Calculated properties

HSE06 run on rock-salt CaTe finished: calculated VBM–CBM gap = 2.35 eV; vs measured: optical gap 4.1 eV
r2SCAN+SOC run on Sr2BiSbO6 (R-3), at 8 GPa finished: calculated VBM–CBM gap = 2.50 eV
GW (G0W0 from r2SCAN) run on HgGa4P4Se (R3m), on the lattice of HgGa4As4Se (remark: doubtful: the k-mesh, or the interpolation on it, may be too coarse) finished: calculated VBM–CBM gap = 1.02 eV
HSE06 run on TiPt (P21/m) finished: calculated VBM–CBM gap = 0.00 eV
HSE06 run on Cd7S3SeTe3 (R3m, #160) finished: calculated VBM–CBM gap = 0.76 eV
HSE12 run on PdNiCuAl (I-4m2, #119) finished: calculated VBM–CBM gap = 0.00 eV
rev-vdW-DF2 run on SrY2F8 (C2/m, #12), under uniaxial strain of -1% in the [001] direction finished: calculated VBM–CBM gap = 7.02 eV
RS-DDH+SOC run on RbK2TlBr4 (P2/m, #10), +3.6% isotropic strain within the (001) plane finished: calculated VBM–CBM gap = 5.69 eV
PBEsol+DMFT run on MnCu8 (I4/mmm, #139) (remark: not the ground state) finished: calculated VBM–CBM gap = 0.00 eV
DD-RSH-CAM run on BSe (Fmm2) finished: calculated VBM–CBM gap = 3.17 eV
HSE06 run on Ti3In (I4/mmm), +2% uniaxial strain along [001], other dimensions held finished: calculated VBM–CBM gap = 0.00 eV
optB88-vdW run on NiAgGaAl (F-43m, #216) finished: calculated VBM–CBM gap = 0.00 eV
vdW-DF2 run on α-quartz SiO2 (P3_221, #154), 3 GPa finished: calculated VBM–CBM gap = 5.73 eV; vs measured: SiO2 (hexagonal, P3121) at ambient pressure: band gap 8.9 eV (direct)
MS-B86bl run on GeSi3 (Cc), +1.5% uniaxial strain along [100] finished: calculated VBM–CBM gap = 0.00 eV
HSE03 run on GaAlNP (P3m1), +4.5% uniaxial strain along [0001], other dimensions held finished: calculated VBM–CBM gap = 0.00 eV
PBEsol run on Ag4S3O3 (P1), +2% biaxial strain in the (100) plane (remark: doubtful: the gap is so narrow that the bands may be crossed or inverted) finished: calculated VBM–CBM gap = 0.05 eV